Simulation summary

Cu$_2$ZnSiS$_2$Se$_2$ [C2]
functional: DD-RSH-CAM
calculated smallest direct gap: 2.575 eV

ordered In$_{0.5}$Al$_{0.25}$Ga$_{0.25}$As$_{0.5}$Sb$_{0.5}$ [Pm]
functional: QSGW
calculated smallest direct gap: 0.775 eV

antifluorite Mg$_2$Si, +1% (001) biaxial strain
functional: WC
remark: doubtful: the gap is so narrow that the bands may be crossed or inverted
calculated smallest direct gap: 1.726 eV
measured: unstrained Mg2Si (Fm-3m): smallest direct gap 2.17 eV

SrScF5 [P-1]
functional: HISS
calculated smallest direct gap: 9.041 eV

WTe2 [R3m]
functional: DD-r2SCANH+SOC
calculated smallest direct gap: 1.094 eV

NaHS [I4/m], +2.4% (001) biaxial strain
functional: HSE
calculated smallest direct gap: 3.869 eV

ordered ZnS$_{0.25}$Te$_{0.75}$ [R3m]
functional: HSE
calculated smallest direct gap: 1.431 eV

Sr$_2$CN$_2$BrI [Cm], keeping the Ba$_2$CN$_2$BrI lattice
functional: r²SCAN
calculated smallest direct gap: 4.281 eV

Cd$_3$Zn$_3$S$_4$Se$_2$ [P3m1]
functional: WC
calculated smallest direct gap: 1.083 eV

BaMn2Bi2 [I4/mmm], at 1.5 GPa
functional: r²SCAN
calculated smallest direct gap: 0.606 eV

β-GaS [P63/mmc]
functional: SG4
calculated smallest direct gap: 1.745 eV
measured: smallest direct gap 2.79 eV (powder, diffuse reflectance)

wurtzite MgSe [P6$_3$mc], +1.2% (11$\bar{2}$0) biaxial strain
functional: HSE
calculated smallest direct gap: 3.596 eV
measured: unstrained MgSe (zinc blende, F-43m): band gap 4.05 eV (300 K)

Ba$_2$ZnO$_3$ [Immm], keeping the Sr$_2$ZnO$_3$ lattice
functional: r2SCAN+D3(BJ)
calculated smallest direct gap: 0.708 eV

ordered Mg$_{0.5}$Hg$_{0.5}$Te [R3m]
functional: GGA-PBEsol
calculated smallest direct gap: 0.244 eV

BaSrGe [F$\bar{4}$3m]
functional: HSE
calculated smallest direct gap: 0.577 eV

GaAlAsSb [Pmc21], -0.5% biaxial strain in the (100) plane
functional: HSE
calculated smallest direct gap: 0.886 eV
energy relative to the unstrained cell: 0.560 meV/atom
mean in-plane stress, positive in tension: -0.695 GPa